Benchmark for PbV2(P2O7)2 (P-1)

Volume. Calculations give 12.45 Å³/atom with r2SCAN+U, 13.07 Å³/atom with PBE+U, 12.24 Å³/atom with PBEsol+U, 13.07 Å³/atom with SevenNet-l3i5 (machine-learned potential) and 12.9 Å³/atom with PBE. In the lab it is 12.33 Å³/atom (diffraction).